DFT results

* ZrNb2VN4 [No. 10], no spin: optB88-vdW density of states within about 0.4 eV of the Fermi level 0.617 states/eV per atom
* La4NiO8 [No. 65], -1% uniaxial strain along [001]: r2SCAN meta-GGA lattice constant a 5.320 Å, lattice constant b 12.75 Å, lattice constant c 5.254 Å, density 6.919 g/cm³, mean distance to the nearest neighbour 2.095 Å, shortest distance from Ni to its first shell of neighbours 1.827 Å
* Cs2ZrClBr5 [No. 107]: PET-MAD-S 1.6 (machine-learned potential) (remark: without LO-TO splitting) highest zone-center phonon 298 cm⁻¹
* Cs2PbTe2 [Ibam]: HSE06 hybrid DFT (remark: doubtful) hole mass (harmonic mean over directions) 5.149 m_e
* Zn2HgTe3 [No. 1], -1.2% uniaxial strain along [001]: DFT (PBEsol) calculated smallest direct gap 0.282 eV
* C14H14N4O6 [P-1]: DFT-LDA electron effective mass 4.15 electron masses
* Pb2ZrSnO6 [P4/mmm]: r2SCAN meta-GGA volume 14.0 Å³ per atom
* NpCl3 (neptunium trichloride) [No. 176], +1% uniaxial strain along [0001]: MS0 magnetic moment 1.00 μB per atom
* CoPd2NiGe8 [C2]: r2SCAN meta-GGA volume 15.9 Å³ per atom
* InAl5NSb5 [No. 156]: DFT (PBEsol) volume 26.6 Å³ per atom
* C2H6Hg [No. 14], at 2 GPa: rVV10 volume 9.4 Å³ per atom
* CuAg3 [No. 221]: PET-OMat-S (machine-learned potential) longitudinal speed of sound in a polycrystal 3.625 km/s, transverse speed of sound in a polycrystal 1.602 km/s, elastic Debye temperature 212.0 K
* Pr2ZrO2 [No. 139]: DFT-LDA (remark: doubtful: the cells may be in different spin or electronic states, so their differences needn't come from the stated change) density of states within about 0.2 eV of the Fermi level 4.321 states/eV per atom
* IrS2 (iridium disulfide) [No. 166]: rev-vdW-DF2 volume 18.8 Å³ per atom; vs experiment: IrS2 (Pnma): volume 16.54 Å³/atom (diffraction)
* Y4AlSiNO8 [P21/c]: DFT (PBEsol) lattice constant a 7.577 Å, lattice constant b 10.36 Å, lattice constant c 10.80 Å, density 4.594 g/cm³, mean distance to the nearest neighbour 1.912 Å, β of the conventional cell 109.6 °; vs experiment: a = 7.449, b = 10.393, c = 11.056 Å (300 K, powder XRD, on the paper's own axes)
* RhCu [No. 156], at 2 GPa: DFT (PBEsol) volume 12.5 Å³ per atom
* ordered Sb2Se0.5Te2.5 [No. 44]: HSE06 hybrid DFT density of states within about 0.2 eV of the Fermi level 0.549 states/eV per atom
* Zr8C4S [P-4m2]: TM calculated band gap 0.00 eV
* YAu [No. 63]: HSE12s volume 24.0 Å³ per atom; vs experiment: YAu (Pm-3m): volume 22.54 Å³/atom (diffraction)
* IrCoNi2Al4 [I4mm]: r2SCAN-L volume 12.2 Å³ per atom
* Rh8FeCo [No. 65]: r2SCAN meta-GGA density of states within about 0.2 eV of the Fermi level 1.070 states/eV per atom, spin polarisation near the Fermi level -7.44 %, largest spin moment on one atom 3.243 μB
* C5H4N2O3Se2 [No. 2], at 3 GPa: r2SCAN+D3(BJ) volume 10.3 Å³ per atom
* hexagonal zinc indium sulfide [No. 186]: HSE06@PBE calculated band gap 1.24 eV; vs experiment: band gap 2.4 eV (hexagonal, powder, UV-vis diffuse reflectance)
* FePtF6 [No. 163]: r2SCAN meta-GGA volume 12.4 Å³ per atom